Computed values

Crystal	Space group	System	experiment	Method	Result
NbNi$_{2}$Cu	Pmmn, #59	-	-	r²SCAN	V/N 12 A^3/atom
Na$_{2}$PbV$_{2}$O$_{7}$	R32, #155	-	-	r²SCAN	NN V–O separation 1.69 Å; NN Na–O separation 2.25 Å; NN Pb–O separation 2.52 Å
TlCu(SO$_{4}$)(OH)	P2$_{1}$/m, #11	-	-	r2SCAN+U+rVV10	abs(m$_{spin}$) on Cu (SOC) 0.74 Bohr magnetons; total spin magnetic moment with spin-orbit coupling 1.00 μB per formula unit
CaRu2Ga2B	P4/mmm	-	-	r²SCAN	density of electronic states at ε$_{F}$ 0.34 per eV per atom
Eu$_{4}$LuSn$_{3}$S$_{12}$	Pmc2$_{1}$, #26	119Sn Mössbauer effect	-	r²SCAN	mean IS (vs. CaSnO$_{3}$ or SnO$_{2}$) 1.23 mm/s
Y2AuSi	P21/m	-	-	r²SCAN	L* 74; CIE a* 0.00; CIELAB b* 6; CIE 1976 a,b chroma 6
Cs2SiSe3	C2/m	-	-	r2SCAN+rVV10	NN Si–Se separation 2.22 Å; NN Cs–Se separation 3.53 Å
Rb3YbV2O8	P-3m1	-	-	r2SCAN shifted to the HSE06 gap	long-wavelength index of refraction 1.72; high-frequency dielectric constant ε$_{∞}$ 2.94; refractive index n (λ = 589 nm) 1.73; double refraction at long wavelengths 0.031; Δn(589 nm) 0.030; Abbe number 53
CoMn$_{2}$Ti$_{3}$(PO$_{4}$)$_{6}$	P1, #1	-	-	r2SCAN+U	shear modulus 58.0 GPa; Young's modulus 151 GPa; Poisson's coefficient ν 0.30; theoretical density 3.29 g/cm^3; B 129 GPa; universal anisotropic index 0.06
K$_{2}$MgB$_{4}$N$_{4}$H$_{20}$	I4$_{1}$/a, #88	-	-	r²SCAN	conduction-band effective mass 1.10 m0
C$_{28}$H$_{12}$F$_{4}$N$_{4}$O$_{2}$S$_{2}$	P$\bar{1}$, #2	-	volume = 11.58 Å³/atom (298 K, diffraction)	r2SCAN+rVV10	V/N 11 A^3/atom
SrRuVO$_{6}$	P3, #143	-	-	r²SCAN	dE_g/dP -3.9 meV/GPa; calculated V(dE_g/dV) 0.37 eV; calculated dE_g^dir/d ln V 0.41 eV; normalized volume derivative of the magnetic moment, (V/M)(dM/dV) 0.13; B 94.2 GPa
GaTiI$_{4}$	C2/m, #12	-	-	r2SCAN+U+rVV10	Ti quadrupolar coupling magnitude 26.0 MHz; frequency of the uppermost Ti NQR line 5.57 MHz
CoPd$_{2}$Ag	P4/mmm, #123	-	-	r²SCAN	average interband ε₂ between 800 and 2500 nm 54
ZnAl$_{5}$	Amm2, #38	-	-	r²SCAN	absorptive part of the interband relative permittivity at 0.5 eV 173; absorptive part of the interband relative permittivity at 0.75 eV 102; absorptive part of the interband relative permittivity at 1 eV 113; absorptive part of the interband relative permittivity at 1.25 eV 57; absorptive part of the interband relative permittivity at 1.5 eV 38; absorptive part of the interband relative permittivity at 2 eV 15
Fr$_{2}$KH$_{3}$	Immm, #71	-	-	HSE	calculated bandgap energy 3.1 eV
Ag$_{2}$SiSe$_{3}$	P2$_{1}$/c, #14	-	-	r²SCAN	dE_g/dP 42.9 meV/GPa; calculated V(dE_g/dV) -1.53 eV; calculated dE_g^dir/d ln V -1.26 eV; B 35.6 GPa
Sr2Mn2O5	Ima2	-	-	r2SCAN+U	mean atoms-in-molecules (AIM) basin volume for Sr 15.8 Å3; mean atoms-in-molecules (AIM) basin volume for Mn 9.5 Å3; mean atoms-in-molecules (AIM) basin volume for O 14.0 Å3
Zr$_{2}$BiP	R3m, #160	-	-	r²SCAN	real part of the dielectric function at 633 nm 6.8; imaginary relative permittivity (2nk) at 633 nm 22
BaSrPdSi3	Fmmm	-	-	r²SCAN	single-crystal elastic constant C44 27.3 GPa; single-crystal elastic constant C55 46.8 GPa; single-crystal elastic constant C66 33.5 GPa
GdPtGe$_{2}$	Immm, #71	-	-	r²SCAN	minimum Ge–Ge interatomic distance 2.40 Å; NN Pt–Ge separation 2.49 Å; NN Gd–Ge separation 3.01 Å
MgZrIr4Zn2	P4/mmm	-	-	r²SCAN	ρ × λ (worst axis) 12.1 ×10⁻¹⁶ Ω m²
CaAg$_{2}$Ga	R$\bar{3}$m, #166	-	-	r²SCAN	density of electronic states at ε$_{F}$ 0.37 per eV per atom
Rb$_{3}$SiF$_{7}$	P4/mbm, #127	-	-	r²SCAN	energy separation between the two highest valence bands 0.00 eV